CoPd2PtNi4 (P4/mmm)
functional: rMS-RPBEl
density of states within about 0.2 eV of the Fermi level: 1.069 states/eV per atom
spin polarisation near the Fermi level: -66.43 %
largest spin moment on one atom: 2.057 μB

NbPd2 (Immm), +2.4% biaxial strain in the (001) plane
functional: DFT-LDA
density of states within about 0.2 eV of the Fermi level: 0.654 states/eV per atom
mean Fermi velocity: 5.103 10⁵ m/s

Ti2VAu (P4/mmm)
functional: r2SCAN meta-GGA
density of states within about 0.2 eV of the Fermi level: 1.026 states/eV per atom
mean Fermi velocity: 3.214 10⁵ m/s
energy relative to the P42/mmc structure: 20.65 meV/atom

IrGa2Al6 (P-62m)
functional: MGGAC
density of states within about 0.2 eV of the Fermi level: 0.263 states/eV per atom

PbSiP2 (P3m1), -4.5% biaxial strain in the (0001) plane
functional: LAK
density of states within about 0.2 eV of the Fermi level: 0.143 states/eV per atom

CaRuAs (P4/nmm), on the lattice of BaRuAs
functional: rVV10+SOC
density of states within about 0.2 eV of the Fermi level: 0.674 states/eV per atom

FePt3 (I4/mmm), +1.5% biaxial strain in the (001) plane
functional: DFT-LDA
density of states within about 0.2 eV of the Fermi level: 1.141 states/eV per atom
mean Fermi velocity: 2.755 10⁵ m/s
spin polarisation near the Fermi level: -4.31 %
largest spin moment on one atom: 3.011 μB
magnetocrystalline anisotropy (positive for an easy axis): -0.310 meV/atom
magnetocrystalline anisotropy per volume (positive for an easy axis): -3.511 MJ/m³
lab value: FePt3 (chemically disordered, Fm-3m): magnetic anisotropy constant 0.006 MJ/m³ (film, uniaxial Ku, disordered by ion irradiation); unstrained FePt3 (phase not stated): ordered moment 3.3 μB (for Fe)

Fe5CoPt4 (Cmmm)
functional: DFT (PBEsol)
density of states within about 0.2 eV of the Fermi level: 0.802 states/eV per atom
spin polarisation near the Fermi level: -44.27 %
largest spin moment on one atom: 2.881 μB

Ti4AgAl5 (P4/mmm)
functional: r2SCAN+rVV10
density of states within about 0.2 eV of the Fermi level: 0.650 states/eV per atom

Sc6RuTe2 (P-62m), -2.25% uniaxial strain along [1-100], other dimensions held
functional: DFT (PBEsol)
remark: doubtful: the cells may differ in a second way, such as a distortion that only some of them made, so their differences needn't come from the stated change
density of states within about 0.2 eV of the Fermi level: 0.994 states/eV per atom

ZrW2MoC4 (C2/m)
functional: vdW-DF2
density of states within about 0.2 eV of the Fermi level: 0.508 states/eV per atom

Ti2Ag (I4/mmm), -0.75% uniaxial strain along [001]
functional: HSE06 hybrid DFT
density of states within about 0.2 eV of the Fermi level: 0.369 states/eV per atom
mean Fermi velocity: 5.360 10⁵ m/s
energy relative to the unstrained cell: 0.198 meV/atom
uniaxial stress, positive in tension: -0.343 GPa

Sr2RuCuZn6 (C2/m), +2% biaxial strain in the (001) plane
functional: WC
density of states within about 0.2 eV of the Fermi level: 0.452 states/eV per atom

V2PSe2 (R-3m)
functional: HLE17
density of states within about 0.2 eV of the Fermi level: 0.975 states/eV per atom

Ru2Co2Ag (I4mm)
functional: r2SCAN meta-GGA
density of states within about 0.2 eV of the Fermi level: 1.066 states/eV per atom
spin polarisation near the Fermi level: -17.21 %
largest spin moment on one atom: 1.965 μB

nickel, -0.75% uniaxial strain along [111]
functional: r2SCAN+SOC
density of states within about 0.2 eV of the Fermi level: 1.290 states/eV per atom
largest spin moment on one atom: 0.733 μB
largest orbital moment on one atom, in size: 0.049 μB
lab value: unstrained Ni (Fm-3m): ordered moment 0.62 μB (for Ni, neutron scattering)

Sc5Sb4S (Immm), -2.4% uniaxial strain along [010]
functional: MS-B86bl
density of states within about 0.2 eV of the Fermi level: 0.253 states/eV per atom

Sc2CoAl (P4/mmm), on the lattice of Sc2CoIn
functional: DFT (PBEsol)
density of states within about 0.2 eV of the Fermi level: 0.541 states/eV per atom
mean Fermi velocity: 3.971 10⁵ m/s
spin polarisation near the Fermi level: 15.02 %
largest spin moment on one atom: 0.742 μB
magnetocrystalline anisotropy (positive for an easy axis): -0.003 meV/atom
magnetocrystalline anisotropy per volume (positive for an easy axis): -0.030 MJ/m³

CrPt5 (P4/mmm)
functional: PBEsol+SOC
density of states within about 0.2 eV of the Fermi level: 1.136 states/eV per atom

TiAl5TaCr2 (Cm)
functional: AM05
density of states within about 0.2 eV of the Fermi level: 0.611 states/eV per atom

ordered Sb2Se0.5Te2.5 (Imm2)
functional: HSE06 hybrid DFT
density of states within about 0.2 eV of the Fermi level: 0.549 states/eV per atom

Ta4Co (I4/m)
functional: DFT (PBEsol)
remark: doubtful: it relaxed to a cell whose proportions differ from the given one's by over 8%
density of states within about 0.2 eV of the Fermi level: 0.955 states/eV per atom
spin polarisation near the Fermi level: 4.12 %
largest spin moment on one atom: 0.117 μB

RhCu4Al5 (C2/m)
functional: HISS
density of states within about 0.2 eV of the Fermi level: 0.215 states/eV per atom

TiPtTe4 (P2/m), at 2 GPa
functional: r2SCAN+rVV10
density of states within about 0.2 eV of the Fermi level: 0.525 states/eV per atom